Relaxed structures from a DFT study of Er on Hf's site in HfSiO4 (I41/amd)

They can include metastable forms and reference structures, such as a clean host or a free molecule. Learned potentials proposed many of the starting structures, and made any amorphous part.

A periodic cell (ErHf15O64Si16, charge -1), relaxed in r2SCAN with forces of up to 0.14 eV/Å left:
96
Lattice="6.5812 -6.5812 5.9708 6.5812 6.5812 5.9708 -6.5812 -6.5812 5.9708" pbc="T T T"
O -1.222 -1.645 2.66
O 1.222 -1.645 2.659
Si 0 -1.646 3.731
Hf 3.295 1.647 3.733
O 3.277 -2.864 4.137
O 3.277 -0.429 4.138
O 0.001 -2.869 4.802
O 0.001 -0.424 4.803
Hf 0 -4.936 5.228
Si 3.25 -1.647 5.22
O -4.502 -4.94 5.633
O -2.072 -4.934 5.642
O 2.072 -4.934 5.642
O 4.504 -4.94 5.633
O 2.072 1.641 5.642
O 4.503 1.648 5.633
O 2.021 -1.647 6.281
O 4.419 -1.647 6.324
Si -3.292 -4.936 6.717
Si 3.292 -4.936 6.716
Hf 0 -1.647 6.725
Er 6.581 -1.646 6.716
Si 3.292 1.643 6.717
Hf 6.58 4.934 6.707
O 0.001 -6.152 7.139
O 6.583 -3.808 7.109
O 0 -3.722 7.127
O 6.582 0.517 7.107
O 6.581 -6.206 7.152
O 6.583 2.916 7.154
O -3.293 -6.156 7.791
O 3.294 -6.156 7.791
O -3.287 -3.725 7.801
O 3.287 -3.725 7.8
O 3.286 0.431 7.8
O 3.294 2.864 7.791
Hf -3.292 -8.227 8.204
Hf 3.293 -8.227 8.204
Si 6.582 -4.977 8.213
Si 0.001 -4.933 8.214
Hf 3.302 -1.647 8.203
Si 6.582 1.685 8.213
O -1.223 -8.227 8.599
O 1.223 -8.228 8.599
O -1.219 -1.646 8.626
O 1.22 -1.646 8.626
O 5.319 -1.647 8.717
O 7.844 -1.646 8.718
O 7.8 -4.951 9.295
O -1.225 -4.918 9.279
O 1.226 -4.917 9.28
O 5.365 -4.95 9.295
O 5.364 1.657 9.296
O 7.799 1.657 9.295
Si 0 -8.228 9.679
Hf 3.289 -4.935 9.701
Si 0 -1.647 9.702
Si 6.581 -1.646 9.724
Hf 3.289 1.643 9.701
Hf 9.874 1.642 9.703
O 3.305 -9.444 10.108
O 3.304 -7.01 10.109
O 3.271 -2.871 10.124
O 9.891 -2.871 10.124
O 3.272 -0.421 10.125
O 9.892 -0.421 10.124
O -0.001 -9.49 10.686
O 0.001 -6.966 10.686
O 0 -2.866 10.778
O 6.582 -2.87 10.803
O 0 -0.426 10.777
O 6.581 -0.424 10.804
Hf 0 -11.506 11.2
Si 3.332 -8.227 11.191
Hf -0.001 -4.948 11.199
Hf 6.582 -4.939 11.2
Si 3.287 -1.646 11.19
Si 9.876 -1.646 11.19
O 2.078 -4.932 11.603
O 4.51 -4.939 11.612
O 2.163 -8.228 12.296
O 4.561 -8.227 12.251
O 2.075 -1.646 12.276
O 4.507 -1.647 12.265
O 8.656 -1.646 12.264
O 11.088 -1.646 12.276
Si 3.289 -4.938 12.686
Hf 6.582 -1.646 12.686
O 6.582 -6.152 13.099
O 6.582 -3.721 13.11
O 3.294 -6.149 13.77
O 3.287 -3.719 13.762
Hf 3.28 -8.227 14.175
Si 6.582 -4.941 14.184
O 5.356 -4.956 15.249
O 7.806 -4.956 15.251

A periodic cell (ErHf15O64Si16, charge +1), relaxed in r2SCAN with forces of up to 0.21 eV/Å left:
96
Lattice="6.5812 -6.5812 5.9708 6.5812 6.5812 5.9708 -6.5812 -6.5812 5.9708" pbc="T T T"
O -1.194 -1.698 2.632
O 1.233 -1.658 2.701
Si -0.015 -1.667 3.743
Hf 3.286 1.626 3.748
O 3.282 -2.847 4.143
O 3.239 -0.424 4.15
O -0.085 -2.866 4.843
O -0.093 -0.455 4.829
Hf -0.011 -4.948 5.224
Si 3.185 -1.639 5.225
O -4.505 -4.921 5.643
O -2.078 -4.918 5.648
O 2.062 -4.876 5.628
O 4.499 -4.917 5.631
O 4.518 1.62 5.636
O 2.08 1.642 5.653
O 1.953 -1.663 6.279
O 4.354 -1.591 6.33
Si -3.294 -4.909 6.729
Si 3.282 -4.902 6.704
Hf -0.04 -1.661 6.712
Si 3.304 1.635 6.725
Hf 6.622 4.928 6.738
Er 6.41 -1.736 6.809
O 0.045 -6.165 7.129
O 6.621 -3.843 7.128
O 6.556 0.497 7.064
O 6.601 2.889 7.141
O 6.578 -6.23 7.17
O -0.065 -3.725 7.166
O 3.276 -6.137 7.744
O -3.271 -6.13 7.809
O -3.33 -3.687 7.814
O 3.293 -3.695 7.801
O 3.268 0.43 7.817
O 3.331 2.86 7.788
Hf 3.354 -8.218 8.134
Hf -3.28 -8.211 8.235
Si 0.011 -4.962 8.222
Si 6.598 -5.007 8.235
Hf 3.269 -1.625 8.244
Si 6.572 1.648 8.203
O 1.283 -8.365 8.541
O 1.212 -1.652 8.615
O 7.85 -1.664 8.645
O -1.204 -1.645 8.63
O -1.163 -8.115 8.711
O 5.316 -1.663 8.753
O -1.173 -5.046 9.349
O 7.804 -4.996 9.324
O 1.233 -4.917 9.293
O 5.377 -4.926 9.303
O 5.358 1.631 9.29
O 7.784 1.65 9.29
Si 0.115 -8.422 9.63
Hf 3.316 -4.877 9.68
Si 6.613 -1.66 9.721
Si 0.022 -1.643 9.705
Hf 3.282 1.644 9.708
Hf 9.863 1.673 9.703
O 3.442 -6.954 9.968
O 3.252 -9.42 10.093
O 9.936 -2.866 10.145
O 3.278 -2.842 10.146
O 3.273 -0.411 10.148
O 9.908 -0.42 10.144
O -0.062 -9.543 10.731
O 0.633 -7.152 10.752
O 0.014 -2.86 10.784
O 6.635 -2.873 10.806
O 0.022 -0.449 10.794
O 6.628 -0.438 10.793
Si 3.26 -8.124 11.027
Hf -0.005 -11.57 11.222
Hf 6.576 -4.948 11.21
Hf 0.038 -4.847 11.234
Si 3.313 -1.628 11.224
Si 9.913 -1.642 11.211
O 2.095 -4.91 11.602
O 4.51 -4.945 11.621
O 1.692 -7.748 11.656
O 4.175 -8.202 12.335
O 2.105 -1.639 12.315
O 4.537 -1.635 12.302
O 8.687 -1.645 12.254
O 11.129 -1.644 12.272
Si 3.296 -4.934 12.701
Hf 6.614 -1.654 12.663
O 6.563 -6.176 13.096
O 6.547 -3.73 13.125
O 3.228 -6.162 13.776
O 3.32 -3.714 13.781
Si 6.566 -4.966 14.186
Hf 3.333 -8.209 14.322
O 5.346 -5.002 15.255
O 7.79 -4.954 15.257

A periodic cell (ErHf41O168Si42, charge -1), relaxed in r2SCAN:
252
Lattice="-13.1625 0 5.9708 -6.5812 -13.1625 0 3.2906 3.2906 14.927" pbc="T T T"
O -4.401 -8.227 0.358
Si -3.287 -4.933 0.746
O -6.581 -10.409 1.135
O -6.581 -12.81 1.186
O -9.869 -12.739 1.824
O -3.276 -6.142 1.835
O -3.293 -3.714 1.824
Si -6.581 -11.575 2.241
Si -6.582 -4.878 2.241
Hf -3.29 -1.645 2.241
O -7.842 -8.227 2.748
O -5.317 -8.227 2.747
O -1.22 -1.67 2.657
O -5.361 -1.619 2.659
O -11.949 -11.522 3.319
O -7.797 -11.545 3.329
O -7.798 -4.908 3.328
O -5.366 -4.908 3.328
Hf -9.873 -11.515 3.733
Hf -9.874 -4.938 3.732
Hf -3.291 -4.937 3.733
Si -6.58 -1.631 3.732
Si -6.579 -8.227 3.754
O -9.872 -2.862 4.143
O -3.292 -2.861 4.147
O -3.288 -0.428 4.147
O -9.892 -9.452 4.159
O -9.893 -7 4.159
O -3.264 -7.002 4.16
O -13.139 -9.446 4.806
O -6.578 -9.448 4.84
O -13.138 -7.006 4.806
O -6.58 -7.006 4.839
O -6.581 -2.849 4.811
O -6.581 -0.421 4.818
O -0.002 -0.442 4.812
Hf -13.159 -11.513 5.225
Hf -6.581 -11.521 5.227
Si -9.871 -8.227 5.223
Hf -13.16 -4.941 5.222
Hf -6.583 -4.933 5.226
Si -9.871 -1.648 5.224
Si -3.291 -1.644 5.225
O -17.658 -11.531 5.629
O -15.229 -11.517 5.641
O -11.089 -11.524 5.641
O -8.655 -11.518 5.642
O -11.091 -4.928 5.64
O -8.658 -4.932 5.641
O -4.508 -4.933 5.641
O -2.073 -4.93 5.643
O -15.162 -8.228 6.276
O -11.078 -8.227 6.315
O -8.655 -8.227 6.306
O -4.499 -8.228 6.307
O -11.086 -1.659 6.305
O -8.655 -1.647 6.304
O -4.507 -1.642 6.304
O -2.075 -1.646 6.305
Si -16.449 -11.521 6.717
Si -9.872 -11.518 6.718
Hf -13.144 -8.229 6.723
Hf -6.579 -8.227 6.721
Si -9.875 -4.935 6.718
Si -3.292 -4.934 6.719
Hf -13.163 -1.667 6.711
Hf -6.582 -1.643 6.714
O -13.152 -10.304 7.132
O -6.581 -10.304 7.14
O -13.153 -6.158 7.132
O -6.587 -6.15 7.138
O -13.163 -3.732 7.128
O -6.587 -3.715 7.129
O -6.581 0.427 7.134
O 0.001 0.424 7.132
O -16.439 -10.313 7.806
O -9.872 -10.303 7.799
O -9.875 -6.151 7.798
O -3.291 -6.153 7.795
O -9.872 -3.721 7.8
O -3.293 -3.715 7.795
O -9.872 0.421 7.793
O -3.291 0.429 7.797
Si -13.16 -11.519 8.212
Hf -16.461 -8.227 8.203
Hf -9.87 -8.227 8.21
Hf -3.289 -8.228 8.21
Si -13.162 -4.943 8.21
Si -6.588 -4.931 8.209
Hf -9.875 -1.648 8.211
Hf -3.292 -1.644 8.211
Si 0.001 1.64 8.212
O -14.372 -8.231 8.622
O -11.939 -8.229 8.634
O -7.8 -8.228 8.625
O -5.364 -8.231 8.625
O -11.943 -1.672 8.63
O -7.8 -1.646 8.62
O -5.368 -1.642 8.62
O -1.216 -1.644 8.621
O -18.528 -11.546 9.299
O -14.375 -11.522 9.292
O -11.944 -11.517 9.291
O -14.376 -4.935 9.292
O -11.946 -4.94 9.289
O -7.803 -4.931 9.29
O -5.369 -4.93 9.282
O -1.216 1.638 9.291
O 1.217 1.64 9.292
Hf -16.452 -11.516 9.704
Si -13.164 -8.23 9.704
Si -6.582 -8.229 9.702
Hf -9.874 -4.936 9.705
Hf -3.294 -4.936 9.7
Si -13.164 -1.659 9.703
Si -6.584 -1.643 9.7
Si 0.001 -1.644 9.701
Hf -3.29 1.646 9.703
O -16.427 -9.454 10.131
O -9.869 -9.443 10.117
O -9.871 -7.01 10.116
O -3.29 -7.018 10.114
O -9.871 -2.863 10.118
O -3.291 -2.853 10.113
O -9.869 -0.432 10.113
O -3.291 -0.424 10.108
O -13.161 -9.445 10.786
O -6.589 -9.448 10.778
O -13.163 -7.013 10.784
O -6.584 -7.012 10.778
O -13.163 -2.87 10.787
O -6.586 -2.859 10.777
O -6.588 -0.425 10.778
O 0.007 -0.427 10.777
Si -16.444 -8.227 11.196
Si -9.872 -8.227 11.195
Si -3.29 -8.235 11.195
Hf -13.166 -4.939 11.194
Hf -6.585 -4.934 11.193
Si -9.872 -1.645 11.195
Si -3.291 -1.636 11.195
Hf -6.582 1.644 11.196
Hf 0.001 1.643 11.197
O -17.668 -11.524 11.612
O -15.234 -11.525 11.613
O -11.097 -4.937 11.602
O -8.669 -4.936 11.608
O -4.512 -4.936 11.581
O -2.072 -4.936 11.581
O -4.507 1.648 11.607
O -2.075 1.647 11.606
O 2.076 1.644 11.606
O -4.516 -8.254 12.259
O -15.231 -8.228 12.283
O -11.09 -8.228 12.271
O -8.658 -8.225 12.276
O -11.09 -1.643 12.272
O -8.658 -1.643 12.276
O -4.517 -1.618 12.26
O -2.065 -1.618 12.26
Hf -13.161 -8.228 12.689
Hf -6.58 -8.227 12.687
Si -9.886 -4.935 12.687
Si -3.292 -4.935 12.667
Hf -13.162 -1.647 12.685
Hf -6.58 -1.643 12.686
Hf -0.002 -1.646 12.686
Si -9.87 1.641 12.689
Si -3.291 1.647 12.688
O -13.162 -10.3 13.102
O -6.586 -10.304 13.098
O -13.162 -6.153 13.099
O -6.608 -6.151 13.09
O -13.161 -3.72 13.1
O -6.607 -3.719 13.09
O -6.586 0.433 13.1
O 0.005 0.431 13.098
O -3.291 -6.199 13.672
O -3.291 -3.672 13.672
O -16.451 -10.305 13.767
O -9.874 -10.292 13.76
O -9.9 -6.155 13.76
O -9.9 -3.714 13.759
O -9.873 0.426 13.77
O -3.291 0.437 13.77
Hf -9.874 -8.22 14.179
Hf -3.29 -8.219 14.186
Si -13.168 -4.937 14.178
Si -6.637 -4.935 14.177
Hf -3.291 -1.652 14.187
Hf -9.874 -1.648 14.18
Si -6.583 1.647 14.182
Si 0 1.645 14.18
O -14.376 -8.23 14.595
O -11.947 -8.228 14.591
O -7.805 -8.225 14.597
O -5.376 -8.24 14.584
O -11.948 -1.644 14.59
O -7.805 -1.645 14.597
O -5.376 -1.63 14.585
O -1.205 -1.631 14.584
O -14.386 -4.936 15.249
O -7.873 -4.934 15.229
O -11.957 -4.936 15.262
O -5.471 -4.936 15.283
O -7.799 1.646 15.26
O 1.215 1.635 15.259
O -5.368 1.656 15.261
O -1.216 1.655 15.259
Si -13.16 -8.228 15.674
Si -6.585 -8.229 15.673
Hf -9.891 -4.933 15.68
Er -3.29 -4.936 15.674
Si -6.585 -1.641 15.673
Hf -9.871 1.643 15.673
Hf -3.291 1.667 15.668
O -16.451 -9.449 16.08
O -9.876 -9.43 16.083
O -9.882 -7.006 16.087
O -9.883 -2.856 16.085
O -3.291 -2.753 16.062
O -9.875 -0.427 16.087
O -3.291 -0.352 16.114
O -13.161 -7.011 16.75
O -13.162 -2.861 16.748
O -6.581 -0.42 16.749
O -13.156 -9.445 16.751
O -6.595 -7.02 16.761
O -6.594 -2.849 16.761
Si -9.875 -8.22 17.168
Hf -13.164 -4.936 17.164
Hf -6.57 -4.935 17.158
Si -9.875 -1.643 17.167
Hf -6.578 1.648 17.168
O -11.084 -4.934 17.586
O -8.653 -4.934 17.571
O -8.654 1.643 17.577
O -4.51 1.671 17.585
O -15.228 -8.253 18.232
O -11.089 -8.225 18.249
O -11.089 -1.645 18.247
O -8.658 -1.638 18.244
Hf -13.165 -8.228 18.659
Si -9.858 -4.935 18.657
Si -9.87 1.645 18.658
O -13.139 -6.152 19.062
O -13.14 -3.72 19.062
O -6.58 2.859 19.073
O -9.871 0.421 19.731
O -9.871 2.854 19.74
Si -13.107 -4.936 20.149
O -11.939 -1.647 20.567

A periodic cell (ErHf15O64Si16, charge +1), relaxed in HSE06 with forces of up to 0.14 eV/Å left:
96
Lattice="6.5812 -6.5812 5.9708 6.5812 6.5812 5.9708 -6.5812 -6.5812 5.9708" pbc="T T T"
O -1.187 -1.7 2.634
O 1.23 -1.66 2.703
Si -0.013 -1.668 3.742
Hf 3.288 1.628 3.751
O 3.279 -2.841 4.146
O 3.241 -0.428 4.15
O -0.088 -2.863 4.84
O -0.095 -0.461 4.826
Hf -0.01 -4.949 5.228
Si 3.183 -1.637 5.226
O -4.501 -4.915 5.644
O -2.083 -4.914 5.65
O 2.067 -4.874 5.632
O 4.496 -4.911 5.635
O 4.516 1.615 5.641
O 2.086 1.642 5.656
O 1.954 -1.66 6.276
O 4.347 -1.587 6.327
Si -3.295 -4.906 6.728
Si 3.282 -4.899 6.704
Hf -0.045 -1.662 6.711
Si 3.305 1.635 6.725
Hf 6.624 4.925 6.737
Er 6.407 -1.738 6.809
O 0.045 -6.161 7.134
O 6.625 -3.852 7.131
O 6.563 0.5 7.065
O 6.6 2.882 7.143
O 6.578 -6.227 7.173
O -0.067 -3.731 7.166
O 3.276 -6.128 7.743
O -3.27 -6.122 7.806
O -3.334 -3.689 7.812
O 3.295 -3.696 7.799
O 3.268 0.435 7.816
O 3.334 2.856 7.785
Hf 3.356 -8.216 8.13
Hf -3.275 -8.21 8.238
Si 0.01 -4.962 8.222
Si 6.598 -5.009 8.237
Hf 3.263 -1.622 8.243
Si 6.572 1.645 8.203
O 1.281 -8.372 8.542
O 1.203 -1.656 8.617
O -1.204 -1.647 8.632
O -1.152 -8.115 8.714
O 7.841 -1.664 8.653
O 5.316 -1.663 8.762
O -1.17 -5.046 9.344
O 7.799 -4.998 9.323
O 1.227 -4.915 9.291
O 5.383 -4.927 9.302
O 5.363 1.626 9.287
O 7.78 1.649 9.288
Si 0.121 -8.424 9.631
Hf 3.314 -4.877 9.677
Si 6.61 -1.661 9.724
Si 0.018 -1.645 9.705
Hf 3.281 1.647 9.704
Hf 9.863 1.674 9.707
O 3.449 -6.959 9.97
O 3.252 -9.411 10.093
O 9.939 -2.861 10.15
O 9.911 -0.422 10.148
O 3.274 -2.836 10.15
O 3.269 -0.414 10.152
O -0.059 -9.541 10.728
O 0.667 -7.169 10.752
O 0.012 -2.858 10.781
O 6.632 -2.868 10.807
O 0.023 -0.454 10.789
O 6.626 -0.443 10.794
Si 3.256 -8.122 11.026
Hf -0.006 -11.572 11.218
Hf 6.578 -4.949 11.214
Hf 0.035 -4.849 11.23
Si 3.313 -1.626 11.226
Si 9.914 -1.64 11.211
O 1.68 -7.747 11.621
O 2.099 -4.909 11.605
O 4.505 -4.947 11.623
O 4.163 -8.2 12.333
O 2.111 -1.638 12.315
O 4.532 -1.633 12.303
O 8.694 -1.643 12.251
O 11.127 -1.641 12.269
Si 3.296 -4.935 12.701
Hf 6.616 -1.655 12.667
O 6.562 -6.174 13.099
O 6.546 -3.737 13.127
O 3.224 -6.157 13.775
O 3.32 -3.719 13.779
Si 6.566 -4.967 14.187
Hf 3.33 -8.207 14.325
O 5.35 -5.002 15.253
O 7.786 -4.956 15.254

A periodic cell (ErHf15O64Si16, charge -1), relaxed in HSE06 with forces of up to 0.18 eV/Å left:
96
Lattice="6.5812 -6.5812 5.9708 6.5812 6.5812 5.9708 -6.5812 -6.5812 5.9708" pbc="T T T"
O -1.217 -1.646 2.661
O 1.217 -1.646 2.662
Si 0 -1.646 3.731
Hf 3.29 1.646 3.728
O 3.274 -2.859 4.137
O 3.274 -0.433 4.137
O 0 -2.863 4.8
O 0 -0.43 4.801
Hf 0 -4.932 5.229
Si 3.241 -1.646 5.216
O -4.498 -4.941 5.635
O -2.076 -4.935 5.645
O 2.077 -4.935 5.644
O 4.497 -4.941 5.634
O 2.077 1.642 5.644
O 4.498 1.649 5.634
O 2.02 -1.646 6.278
O 4.4 -1.646 6.319
Si -3.292 -4.936 6.716
Si 3.292 -4.936 6.716
Hf 0.001 -1.645 6.723
Er 6.583 -1.646 6.716
Si 3.292 1.643 6.715
Hf 6.584 4.937 6.71
O 0.001 -6.147 7.141
O 6.582 -3.827 7.114
O 0 -3.725 7.13
O 6.581 0.535 7.114
O 6.581 -6.207 7.155
O 6.581 2.916 7.156
O -3.292 -6.151 7.787
O 3.293 -6.15 7.788
O -3.286 -3.73 7.798
O 3.286 -3.73 7.798
O 3.287 0.439 7.798
O 3.294 2.857 7.788
Hf -3.295 -8.228 8.204
Hf 3.294 -8.227 8.206
Si 6.582 -4.986 8.217
Si 0 -4.932 8.212
Hf 3.304 -1.646 8.203
Si 6.582 1.695 8.217
O -1.219 -8.227 8.595
O 1.219 -8.228 8.595
O -1.214 -1.647 8.628
O 1.214 -1.647 8.628
O 5.324 -1.646 8.729
O 7.839 -1.645 8.729
O 5.369 -4.954 9.295
O 7.794 -4.954 9.296
O -1.219 -4.917 9.278
O 1.219 -4.917 9.277
O 5.369 1.661 9.295
O 7.794 1.661 9.297
Si 0 -8.228 9.671
Hf 3.291 -4.935 9.704
Si 0 -1.646 9.701
Si 6.581 -1.647 9.732
Hf 3.289 1.643 9.704
Hf 9.874 1.644 9.7
O 3.308 -9.441 10.107
O 3.308 -7.014 10.108
O 3.271 -2.866 10.126
O 9.893 -2.865 10.126
O 3.271 -0.427 10.126
O 9.893 -0.427 10.126
O -0.001 -9.485 10.675
O 0 -6.97 10.674
O -0.001 -2.86 10.776
O 6.582 -2.865 10.809
O -0.001 -0.433 10.775
O 6.581 -0.428 10.809
Hf 0.001 -11.505 11.203
Si 3.341 -8.228 11.186
Hf 0.003 -4.951 11.202
Hf 6.581 -4.941 11.198
Si 3.286 -1.646 11.19
Si 9.877 -1.646 11.191
O 2.084 -4.933 11.606
O 4.505 -4.94 11.616
O 4.562 -8.227 12.247
O 2.181 -8.228 12.289
O 2.08 -1.646 12.273
O 4.5 -1.646 12.262
O 8.663 -1.646 12.263
O 11.083 -1.646 12.274
Si 3.29 -4.938 12.688
Hf 6.581 -1.647 12.688
O 6.582 -6.148 13.101
O 6.582 -3.728 13.112
O 3.295 -6.145 13.769
O 3.288 -3.723 13.759
Hf 3.276 -8.228 14.17
Si 6.581 -4.942 14.184
O 5.362 -4.957 15.248
O 7.801 -4.956 15.248

A periodic cell (ErHf15O64Si16, net moment 1 μB), relaxed in HSE06 with forces of up to 0.16 eV/Å left:
96
Lattice="6.5812 -6.5812 5.9708 6.5812 6.5812 5.9708 -6.5812 -6.5812 5.9708" pbc="T T T"
O -1.215 -1.66 2.654
O 1.216 -1.66 2.655
Si 0 -1.647 3.727
Hf 3.281 1.637 3.716
O 3.287 -2.86 4.138
O 3.274 -0.431 4.133
O 0.001 -2.875 4.787
O 0 -0.431 4.797
Si 3.247 -1.643 5.214
Hf 0 -4.935 5.267
O -4.502 -4.944 5.632
O -2.078 -4.934 5.641
O 2.078 -4.935 5.641
O 4.503 -4.944 5.632
O 2.1 1.645 5.631
O 4.544 1.602 5.685
O 2.024 -1.652 6.272
O 4.408 -1.621 6.321
Si -3.294 -4.937 6.713
Si 3.295 -4.937 6.712
Er 6.582 -1.731 6.702
Hf 0 -1.638 6.715
Si 3.295 1.637 6.725
Hf 6.582 4.954 6.699
O 0.001 -6.141 7.14
O 6.582 -3.849 7.109
O 0.001 -3.72 7.126
O 6.582 2.904 7.121
O 6.582 -6.216 7.156
O 6.581 0.516 7.194
O -3.296 -6.149 7.788
O 3.296 -6.149 7.788
O -3.298 -3.73 7.794
O 3.298 -3.73 7.794
O 3.277 0.436 7.808
O 3.289 2.857 7.789
Hf -3.289 -8.229 8.201
Hf 3.29 -8.229 8.202
Si 6.582 -5.002 8.22
Si 0 -4.925 8.204
Hf 3.292 -1.647 8.202
Si 6.581 1.801 8.27
O -1.217 -8.216 8.599
O 1.218 -8.215 8.599
O -1.212 -1.637 8.618
O 1.213 -1.637 8.617
O 5.329 -1.637 8.714
O 7.835 -1.636 8.714
O 5.371 -4.957 9.296
O 7.793 -4.957 9.296
O -1.217 -4.907 9.275
O 1.218 -4.907 9.275
O 5.355 1.677 9.282
O 7.808 1.677 9.282
Si 0 -8.216 9.677
Hf 3.302 -4.944 9.688
Si 0 -1.633 9.688
Si 6.581 -1.637 9.728
Hf 3.261 1.643 9.707
Hf 9.903 1.643 9.706
O 3.295 -9.441 10.109
O 3.308 -7.012 10.104
O 3.262 -2.878 10.13
O 9.902 -2.878 10.131
O 3.275 -0.432 10.123
O 9.888 -0.432 10.123
O 0 -9.488 10.67
O 0 -6.966 10.7
O 0 -2.854 10.756
O 6.582 -2.859 10.8
O 0 -0.43 10.772
O 6.581 -0.414 10.8
Hf 0.001 -4.916 11.124
Hf 0 -11.517 11.187
Si 3.335 -8.224 11.185
Hf 6.581 -4.937 11.201
Si 3.286 -1.651 11.19
Si 9.877 -1.651 11.19
O 4.482 -4.936 11.602
O 2.039 -4.979 11.655
O 4.559 -8.234 12.243
O 2.174 -8.202 12.292
O 2.077 -1.651 12.27
O 11.086 -1.651 12.271
O 4.502 -1.647 12.261
O 8.661 -1.647 12.261
Si 3.288 -4.944 12.695
Hf 6.582 -1.645 12.692
O 6.582 -6.14 13.087
O 6.582 -3.725 13.103
O 3.304 -6.146 13.779
O 3.292 -3.725 13.76
Hf 3.291 -8.228 14.171
Si 6.582 -4.938 14.174
O 5.368 -4.958 15.244
O 7.796 -4.958 15.244

A periodic cell (ErHf15O64Si16, charge +1), relaxed in DD-RSH-CAM with forces of up to 0.20 eV/Å left:
96
Lattice="6.5812 -6.5812 5.9708 6.5812 6.5812 5.9708 -6.5812 -6.5812 5.9708" pbc="T T T"
O -1.183 -1.692 2.641
O 1.222 -1.656 2.705
Si -0.013 -1.666 3.743
Hf 3.289 1.628 3.754
O 3.273 -2.835 4.146
O 3.25 -0.436 4.152
O -0.081 -2.854 4.838
O -0.088 -0.468 4.827
Hf -0.007 -4.948 5.23
Si 3.187 -1.638 5.225
O -4.493 -4.915 5.648
O 2.076 -4.879 5.634
O 4.491 -4.908 5.634
O 4.51 1.618 5.643
O -2.089 -4.911 5.652
O 2.096 1.636 5.657
O 1.961 -1.657 6.27
O 4.339 -1.597 6.329
Si -3.293 -4.906 6.73
Si 3.285 -4.9 6.704
Hf -0.029 -1.661 6.71
Si 3.306 1.633 6.725
Hf 6.622 4.933 6.74
Er 6.406 -1.733 6.814
O 0.04 -6.153 7.142
O 6.615 -3.858 7.133
O 6.565 0.518 7.067
O 6.601 2.885 7.148
O 6.582 -6.221 7.18
O -0.055 -3.736 7.166
O 3.283 -6.12 7.74
O -3.269 -6.116 7.806
O -3.329 -3.699 7.815
O 3.295 -3.703 7.798
O 3.275 0.438 7.814
O 3.332 2.846 7.781
Hf 3.354 -8.219 8.124
Hf -3.279 -8.213 8.237
Si 0.012 -4.957 8.224
Si 6.598 -5.006 8.238
Hf 3.266 -1.623 8.249
Si 6.574 1.653 8.205
O 1.273 -8.377 8.537
O 1.2 -1.652 8.622
O -1.195 -1.647 8.63
O -1.141 -8.14 8.706
O 7.837 -1.662 8.667
O 5.325 -1.66 8.769
O -1.163 -5.029 9.342
O 7.793 -4.994 9.322
O 1.222 -4.912 9.292
O 5.39 -4.933 9.303
O 5.371 1.633 9.286
O 7.773 1.652 9.287
Si 0.124 -8.435 9.625
Hf 3.314 -4.88 9.675
Si 6.61 -1.658 9.731
Si 0.018 -1.64 9.704
Hf 3.282 1.648 9.703
Hf 9.865 1.673 9.707
O 3.429 -6.966 9.967
O 3.246 -9.401 10.084
O 9.917 -0.43 10.149
O 9.94 -2.853 10.151
O 3.273 -2.83 10.153
O 3.27 -0.422 10.155
O -0.049 -9.547 10.717
O 0.663 -7.196 10.742
O 6.627 -2.859 10.81
O 0.015 -2.845 10.778
O 0.021 -0.455 10.785
O 6.621 -0.449 10.8
Si 3.235 -8.122 11.02
Hf -0.005 -11.571 11.216
Hf 6.579 -4.949 11.216
Hf 0.036 -4.833 11.233
Si 3.312 -1.627 11.227
Si 9.915 -1.64 11.21
O 1.659 -7.763 11.588
O 4.498 -4.95 11.626
O 2.103 -4.913 11.611
O 8.702 -1.641 12.248
O 4.121 -8.198 12.328
O 2.115 -1.637 12.314
O 4.522 -1.633 12.302
O 11.12 -1.642 12.269
Si 3.296 -4.937 12.703
Hf 6.614 -1.656 12.667
O 6.564 -6.17 13.101
O 6.552 -3.749 13.126
O 3.229 -6.148 13.78
O 3.316 -3.727 13.778
Si 6.569 -4.97 14.186
Hf 3.333 -8.208 14.331
O 5.358 -4.998 15.248
O 7.782 -4.963 15.251
